Calculated properties

Task: estimate the MACE-MPA-0 (machine-learned potential) result for MnP-type NiGe.
Answer: enthalpy of formation -0.31 eV/atom

Q: What does PBE give for trigonal BaMg2Bi2 [P-3m1, trigonal]?
A: The lattice parameter a is 4.922 Å, the length of lattice vector c is 8.340 Å, the volumetric mass density is 5.732 g/cm3, the average nearest-neighbor distance ⟨d_NN⟩ is 3.105 Å and the mean nearest-neighbour (NN) distance of barium for a coordination number of 6 is 3.598 Å.
Experiment gives BaMg2Bi2 (P-3m1) a = 4.86, c = 8.22 Å (diffraction) and a density of 5.95 g/cm³ (Al2CaSi2 type, X-ray density).

Task: estimate the PET-OMat-S+D3(BJ) (machine-learned potential) result for triclinic ordered InMg0.5Zn0.5SiN3 [P1, triclinic] (superlattice with 1/1 periodicity).
Answer: Voigt–Reuss–Hill shear modulus 85.41 GPa, E_Hill 217.8 GPa, maximum phonon frequency at Γ (simulation cell) 873.0 cm-1, Poisson's ratio (Hill) 0.275, longitudinal sound speed in the polycrystalline material 7.203 km s⁻¹ and speed of sound (shear waves, polycrystal) 4.014 km s⁻¹

Task: estimate the r²SCAN result for tetragonal ordered CsSnI0.5Br2Cl0.5 [P4/mmm, tetragonal] (superlattice with 1/1 periodicity).
Answer: mean atomic volume 40.5 Å^3/atom

Task: estimate the MACE-MPA-0 (machine-learned potential) result for wurtzite GaSb [P63mc].
Answer: mean atomic volume 29.7 Å^3/atom

Task: estimate the LDA result for an atomically thin sheet of ScSbTe3 (double layer, interlayer rotation 180°, Te–Te eclipsed across the interface).
Answer: interlayer binding energy E_b of the two sheets 0.164 J/m²

Q: What does LDA give for tetragonal MnCuCdAl [P4mm, tetragonal] (remark: doubtful: it includes the strain energy of another functional's geometry)?
A: The enthalpy of formation is 0.02 eV/atom.

Task: estimate the SCAN result for rhombohedral ordered Sn0.5Si0.5 [R-3m, rhombohedral].
Answer: calculated E_gap 0.00 eV

Q: What does GLLB-SC give for an atomically thin sheet of MoSe2 (double layer, interlayer rotation 180°, Se–Se eclipsed across the interface)?
A: The calculated E_gap is 2.08 eV.

Q: What does MS2 give for trigonal ordered AlSb0.25As0.75 [P3m1, trigonal] (remark: doubtful: it includes the strain energy of another functional's geometry)?
A: The enthalpy of formation is -0.47 eV/atom.

Task: estimate the PBE result for trigonal In4AlGaSb6 [P3m1, trigonal] (superlattice with 1/1 periodicity).
Answer: mean atomic volume 34.4 Å^3/atom

Q: What does WC give for ZrTiSi2N4O2 [P1] (1 + 1 superlattice)?
A: The mean atomic volume is 14.4 Å^3/atom.

Q: What does r²SCAN give for orthorhombic Fe2CoAg [Pmmm, orthorhombic]?
A: The net magnetic moment μ is 1.91 Bohr magnetons per atom.

Q: What does PET-OMat-S (machine-learned potential) give for monoclinic ordered Ga2P0.5As0.5Bi [Cm, monoclinic]?
A: The θ_D from the mean sound velocity is 218.6 K.

Q: What does PBEsol give for tetragonal ordered HfGe0.5Si0.5O4 [I-4, tetragonal]?
A: The mean atomic volume is 9.9 Å^3/atom.

Q: What does SevenNet-l3i5 (machine-learned potential) give for HfNb2TiSi8 [Amm2]?
A: The mean atomic volume is 15.2 Å^3/atom.

Task: estimate the PBE+D3(BJ) result for a sheet of NbSSe.
Answer: density of states N(E) averaged over approximately E_F ± 0.2 eV 0.904 states/eV per atom

Q: What does PBEsol give for cubic VCo2Sn [Fm-3m, cubic] (remark: doubtful)?
A: The density of states N(E) averaged over approximately E_F ± 0.4 eV is 0.932 states/eV per atom and the spin polarisation of the electronic states near the Fermi level is 39.58 %.

Task: estimate the PBEsol result for trigonal InGaPBi [P3m1, trigonal].
Answer: enthalpy of formation 0.06 eV/atom

Task: estimate the r²SCAN result for orthorhombic PtNiGe2 [Pmc2_1, orthorhombic].
Answer: density of states N(E) averaged over approximately E_F ± 0.4 eV 0.296 states/eV per atom

Q: What does PET-OMat-S (machine-learned potential) give for orthorhombic ordered AlP0.75As0.25 [Amm2, orthorhombic]?
A: The enthalpy of formation is -0.59 eV/atom.

Q: What does r²SCAN give for monoclinic ordered Si0.375Ge0.375Sn0.25 [Pm, monoclinic] (superlattice with 1/1 periodicity)?
A: The density of states N(E) averaged over approximately E_F ± 0.4 eV is 0.075 states/eV per atom.

Q: What does PBEsol give for trigonal Mg3AsP [P-3m1, trigonal] (superlattice with 2/2 periodicity)?
A: The mean atomic volume is 20.1 Å^3/atom.

Q: What does LDA give for an atomically thin sheet of BSb?
A: The calculated E_g^dir is 0.336 eV.

Q: What does LDA (VWN) give for an atomically thin sheet of WSeTe (bilayer, 180° twist, Te on top of Se)?
A: The calculated E_gap is 0.82 eV.

Q: What does AM05 give for an atomically thin sheet of ordered HfNI0.5Br0.5 (bilayer, 180° twist, I on top of N)?
A: The calculated E_g^dir is 1.738 eV.

Task: estimate the r²SCAN+D3(BJ) result for an atomically thin sheet of ordered In0.5Ga0.5S (double layer, interlayer rotation 180°, S–S eclipsed across the interface) (remark: doubtful).
Answer: valence band maximum below the vacuum level 6.04 eV

Task: estimate the HSE06@PBE result for monoclinic RbLaHfZrO6 [Cm, monoclinic] (superlattice with 1/1 periodicity).
Answer: calculated E_gap 5.25 eV

Task: estimate the PBE result for orthorhombic ordered WHf0.5Ti0.5O4 [Pmma, orthorhombic] (superlattice with 2/2 periodicity).
Answer: volumetric mass density 8.547 g/cm3, average nearest-neighbor distance ⟨d_NN⟩ 2.000 Å, lattice parameter a 6.950 Å, b lattice parameter 2.974 Å, length of lattice vector c 13.57 Å and mean nearest-neighbour (NN) distance of titanium for a coordination number of 6 2.039 Å

Task: estimate the PBE result for tetragonal ordered TiTa0.5Nb0.5Ru2 [P4/mmm, tetragonal] (superlattice with 2/2 periodicity).
Answer: calculated E_gap 0.00 eV

Task: estimate the PBEsol result for orthorhombic NbMoTiVSi4 [Pmm2, orthorhombic] (superlattice with 1/1 periodicity).
Answer: mean nearest-neighbour (NN) distance of molybdenum for a coordination number of 10 2.702 Å

Task: estimate the PBE+SOC result for orthorhombic ordered Ta0.5Nb0.5As0.5P0.5 [Imm2, orthorhombic] (superlattice with 1/1 periodicity).
Answer: density of states N(E) averaged over approximately E_F ± 0.4 eV 0.221 states/eV per atom